First-principles data

* GeH3Cl (Cmc21), at p = 1.5 GPa: HSE06+D3 volume 14.6 Å³/atom
* K2MgGeSe2S2 (C2): r2SCAN+rVV10 volume 24.9 Å³/atom
* CuCd5 (P-3m1): optB88-vdW volume 20.7 Å³/atom
* PtCdF6 (R-3): r2SCAN meta-GGA volume 13.8 Å³/atom; vs experimental value: volume = 13.82 Å³/atom (diffraction)